formula  symmetry  system  method  remark  result  measured
gas-phase dissociative electron attachment e⁻ + GeCpCl3 → GeCpCl2⁻ (rearranged) + Cl  -  -  ωB97M-V//ωB97X-D3(BJ)  not checked against measurements  thermochemical threshold energy at 0 K 0.44 eV  -
the gas-phase dissociation GaMe2(nBu)⁻ → GaMe(nBu) + CH3⁻  -  -  ωB97M-V//ωB97X-D3(BJ)  not checked against measurements; the ion is at best metastable  dissociation energy at 0 K 3.06 eV  -
a-SiBCN containing 8 at.% H (Si₂₈B₂₄N₅₄C₈H₁₀ cell)  -  reaction Si-C + HBr → Si-Br + H-C of one molecule with one Si-C bond, at one 1.89 Å bond picked for a low transition state and as typical, with the attacked Si bonded to 2 N and 2 C, and the leaving C to 1 B and 3 Si at angles of 81°, 103° and 115° to the bond  PBE0-D3(BJ) on r²SCAN+rVV10 geometries  the glass is a bond-switching model; this glass's gap and easiest reactions may be those of defects  theoretical gap of the cell at Γ (before the molecule comes) 4.30 eV  -
h-BN  P63/mmc  Mn on B's site  DD-RSH-CAM  less sure for a partly filled d or f shell; this method missed its lab check  transition level above valence band (+1/0) 1.90 eV; transition level below conduction band (+1/0) 4.83 eV; transition level above valence band (0/-1) 3.53 eV; transition level below conduction band (0/-1) 3.20 eV  -
cubic Y₂O₃  Ia3̄, No. 206  H interstitial (Hᵢ), charge -1, C3 symmetry, local vibrational mode: the highest of 2, 2-fold degenerate  r2SCAN  -  share of the mode's kinetic energy (on the defect's H) 0.97  -
TiN (100), bare  -  full inhibitor layer of diethyl disulfide (bound by Et2S2 → 2 C2H5S*), A = 1.78 nm², θ = 2.8 molecules nm⁻²  r²SCAN+rVV10  its electronic state is in doubt  work function 3.63 eV  -
GaN(0001) with Ga on-top site coverages θ(OH) = 0.75 and θ(H₂O) = 0.25  -  band of the bend of OH bonded to Ga (the lower in wavenumber of 2 such; 2 modes per cell), A_cell = 1.0 nm²  PBEsol  not checked against measurements; the slab has an unscreened polarization field  infrared intensity (per cell, field normal to the surface) 24 km/mol  -
elementary step CCH₂CHC* + * → CCHCHC* + H* on Ir(211)  -  -  RPBE//rev-vdW-DF2  -  activation barrier from the adsorbed reactant 1.20 eV  -
gas-phase dissociation TMDSO⁺ → (CH3)2SiHOSiH(CH2)CH3⁺ (rearranged) + H  -  parent molecule: 1,1,3,3-tetramethyldisiloxane  ωB97M-V//ωB97X-D3(BJ)  not checked against measurements  dissociation energy at 0 K 0.36 eV  -
monoclinic HfO₂  P2₁/c, No. 14  Hf-site Pb (Pb_Hf), N↑ − N↓ equivalent to 1 μB at q = +1 and 0 μB at q = 0  HISS  from an extrapolated curve; such values missed their lab check  relaxation energy (charge +1, from the geometry of charge 0) 1.28 eV; Huang Rhys factor (charge +1, from the geometry of charge 0) 41  -
4H-SiC  P6₃mc, No. 186  O-O pair (Oᵢ–Oᵢ), 4H polytype, charge -1, spin 1/2, about C1 symmetry, nucleus: Si with 4 C at 1.86 to 1.90 Å, 1.86 Å from the atom with the most spin  PBEsol on HSE06 geometries  this charge is never the stable one; the isotropic part lacks core polarization  isotropic ²⁹Si hyperfine coupling a 9.54 MHz; axial ²⁹Si hyperfine coupling b (A∥ = a + 2b) -1.73 MHz  -
RhAl(110)/Pca2_1-Hf₀.₅Zr₀.₅O₂(001)/RhAl(110) heterostructure under short-circuit boundary conditions  -  8 cation planes thick, ordered alloy, CsCl-type RhAl strained to fit the film, abrupt single-domain model, polarization counted from cubic fluorite, polarized from bottom to top, with one O moved from the film's outermost layer into the electrode at the bottom interface, one per 79 Å², neutral cell  r²SCAN+rVV10  not checked against measurements; an electrode reconstructed  distance from the emptied site to the nearest Zr (after relaxation) 2.05 Å; distance from the emptied site to the nearest Rh (after relaxation) 1.23 Å; distance from the emptied site to the nearest O (after relaxation) 2.58 Å; distance from the emptied site to the nearest Al (after relaxation) 1.79 Å; distance from the moved O to the nearest Rh (after relaxation) 2.19 Å; distance from the moved O to the nearest O (after relaxation) 2.49 Å  -
NiAl  Pm3̄m, No. 221  Ni randomly substituted for Al, concentration 12% on the aluminum sublattice, 6.1 per 100 sites overall  LDA on PBEsol geometries  -  density of states at the Fermi level 0.50 states/(eV atom)  -
a-HfO₂/a-SiO₂ stack  -  model's 35 Si atoms bonded to four O in the amorphous SiO2 in a stack  PBEsol on HSE06 geometries  atoms' shifts narrowly missed their lab check; one small model of the interface; the frozen core made Si's shifts 12% too large in test molecules  mean initial-state Si 2p binding-energy shift (relative to the mean line inside the amorphous SiO2) -0.02 eV; lowest initial-state Si 2p binding-energy shift (relative to the mean line inside the amorphous SiO2) -0.61 eV; highest initial-state Si 2p binding-energy shift (relative to the mean line inside the amorphous SiO2) 0.54 eV  -
gas-phase ion-pair formation e⁻ + Ir(thd) → Ir⁻ + thd⁺ (rearranged) + e⁻  -  thd: 2,2,6,6-tetramethyl-3,5-heptanedionato  PBE0-D3(BJ)//ωB97X-D3(BJ)  not checked against measurements  thermochemical threshold energy at 0 K 7.94 eV  -
amorphous mixed oxide of indium, gallium and zinc in the atomic proportions 10:1:1  -  H on metal at an O vacancy holding one H (charge +1)  HSE06 on r²SCAN geometries  such values missed their lab check, which had only other elements; a learned potential made the glass  size of the quadrupole coupling C_Q of ²H (mean over 12 sites) 0.051 MHz; size of the quadrupole coupling C_Q of ²H (lowest of 12 sites) 0.025 MHz; size of the quadrupole coupling C_Q of ²H (highest of 12 sites) 0.065 MHz; scatter (1σ) of the size of the quadrupole coupling C_Q of ²H (over 12 sites) 0.014 MHz  -
beta-Si3N4  P63/m  Li on Si's site, charge -3, no free-carrier scattering, 1e20 defects/cm³  HSE06 (partly with r²SCAN force constants) + T-matrix and Boltzmann transport  the same calculation in r2SCAN missed its lab check on dopants that give free carriers; this method makes the pure crystal's conductivity far too high  mean phonon-defect scattering rate from the mass change alone (2 THz) 0.069 ns⁻¹; mean phonon-defect scattering rate from the mass change alone (3 THz) 0.44 ns⁻¹; mean phonon-defect scattering rate from the mass change alone (4 THz) 1.0 ns⁻¹; mean phonon-defect scattering rate from the mass change alone (6 THz) 5.3 ns⁻¹; mean phonon-defect scattering rate from the mass change alone (8 THz) 16 ns⁻¹; mean phonon-defect scattering rate from the mass change alone (12 THz) 29 ns⁻¹  -
splitting of CHCCHCC* into co-products CCHCC* and CH* on the (0001) face of ruthenium  -  -  r²SCAN+rVV10//rev-vdW-DF2  not checked against measurements  reaction energy (each species adsorbed separately) -0.01 eV  -
clean Cu(100)  -  etch step CHF3(g) → CHF2 (on 1 Cu) + F (on 3 Cu) (CHF3 breaking its C-F bond), A = 1.01 nm² per surface cell  rev-vdW-DF2//r²SCAN+rVV10  not checked against measurements  adsorption energy before reaction (negative if bound) -0.13 eV; reaction energy (from the separated reactants to the product) 0.17 eV  -
amorphous InGaZnO₄ cooled from the melt at 3 K/ps  -  O atom (bonded to 3 In and 1 Ga; 3.73 Å from the defect) at interstitial H (charge -1; as a hydroxyl; nearest metals Ga at 2.4 Å, In at 2.4 Å, Zn at 2.4 Å, In at 2.7 Å and Ga at 3.4 Å)  HSE06 on r²SCAN geometries  such values missed their lab check; a learned potential made the glass; metals trap two of the electrons, and in HSE06 such forms are almost never as stable as charge +1; includes a lasting rearrangement of the glass  quadrupole coupling C_Q of ¹⁷O 2.89 MHz  -
single Na atom on freestanding pristine monolayer 1H-WSe₂  -  -  r²SCAN+rVV10  this method missed its lab check  binding energy (at its deepest site, against the free atom, positive if bound) 0.80 eV; energy relative to the free atom (at the transition state for passing through) 5.30 eV; energy relative to bulk Na (at its deepest site) 0.33 eV; energy relative to bulk Na (at the transition state for passing through) 6.43 eV  -
amorphous In-Ga-Zn oxide (In:Ga:Zn = 1:1:4)  -  H atom (of a hydroxyl; nearest O at 0.984 and 1.85 Å; its O has Zn at 2.02 Å (which has 4 O), Zn at 2.14 Å (3 O), In at 2.16 Å (5 O)) at interstitial H (charge -1; as a hydroxyl; nearest metals Ga at 2.5 Å, Zn at 2.6 Å, Zn at 2.6 Å, In at 2.6 Å and Zn at 2.7 Å)  r2SCAN  such values missed their lab check, which had only other elements; a learned potential made the glass; it may ionize in a larger cell; metals trap two of the electrons, and in HSE06 such forms are almost never as stable as charge +1  quadrupole coupling C_Q of ²H 0.234 MHz; field-gradient asymmetry η 0.03  -
free-standing (01-11) film of 6 cation layers cut from hexagonal (P-3m1) La2O3  -  2×1 slab with H₂O adsorbed on both sides, 5 per 55 Å² on each, indexed to a 3.9 × 3.9 × 6.1 Å cell  LDA on r²SCAN+rVV10 geometries  not checked against measurements  energy relative to the bulk hexagonal (P-3m1) phase and free H2O at 0 K -343.3 meV per cation  -
CH₃* on W(110)  -  -  rev-vdW-DF2  this method missed its lab check  adsorption energy (negative if bound) -2.71 eV; formation energy (against CH4(g) and H2(g)) -0.25 eV  -
Al₃Nb  I4/mmm, No. 139  Al-site Ni (Ni_Al), Al site (2b) in the TiAl3-type structure  r2SCAN  not checked against measurements; it's magnetic in only some functionals  formation energy relative to that of Ni's most stable site (extreme Al-rich limit, where a native defect costs no energy) 2.53 eV; formation energy relative to that of Ni's most stable site (extreme Nb-rich limit, where a native defect costs no energy) 0.59 eV; formation energy relative to that of Ni's most stable site (chemical potentials midway between their two extremes) 0.59 eV  -
gaseous MoCl2Br2⁻  -  quartet, anion of: dibromodichloromolybdenum  B2GP-PLYP-D3(BJ)//ωB97X-D3(BJ)  the doublet is spin-contaminated, so the true gap may differ much  electronic energy of the doublet relative to the quartet 0.49 eV  -
gaseous Ti(MeCp)I3  -  name: triiodo(methylcyclopentadienyl)titanium  PBE0-D3(BJ)//ωB97X-D3(BJ)  not checked against measurements  vertical ionization energy 8.21 eV; adiabatic ionization energy (the cation is rearranged) 8.19 eV; adiabatic electron affinity 2.56 eV  -
adatom of aluminum on the C15 Al₂Ca(311) surface that ends in a plane of calcium  -  non-reconstructed surface, lowest-γ termination  PBEsol + transition-state theory with r²SCAN vibrations  the same calculation in r2SCAN missed its lab check on pure metals' adatoms; a lower path may exist; this ideal face wouldn't be stable in equilibrium  log10 of the defect's own diffusion coefficient in cm²/s at 300 °C (across [0-11]) -13.7  -
gaseous Ga(NHMe)⁺  -  doublet, cation of: (methylamido)gallium  ωB97X-D3(BJ)  -  Hirshfeld charge on the Ga atom 0.65 e; Hirshfeld charge on the methylamido ligand 0.35 e; Hirshfeld spin population on the Ga atom 0.03; Hirshfeld spin population on the methylamido ligand 0.97  -
SrCo₂Al₉  P6/mmm, No. 191  -  r2SCAN  -  lattice constant a 7.850 Å; lattice constant c 3.899 Å  a = 7.899, c = 3.916 Å (powder XRD)
an adlayer of atomic Br on Mo(110)  -  1.12 nm² cell  rev-vdW-DF2  -  work function (0.9 per nm²) 4.72 eV; mean Bader charge per adsorbate (0.9 per nm²) -0.51 e; work function (1.8 per nm²) 4.61 eV; mean Bader charge per adsorbate (1.8 per nm²) -0.51 e; work function (3.6 per nm²) 4.43 eV; mean Bader charge per adsorbate (3.6 per nm²) -0.52 e  -
isolated neutral Rh–I atom pair  -  lowest-lying state found, classical elastic scattering, repulsive part of the interaction, vs. relative kinetic energy  scalar-relativistic PBE0  not checked against measurements  momentum-transfer cross section (at 100 eV) 5.35 Å²; momentum-transfer cross section (at 300 eV) 3.52 Å²; momentum-transfer cross section (at 1000 eV) 1.97 Å²; momentum-transfer cross section (at 3000 eV) 1.08 Å²  -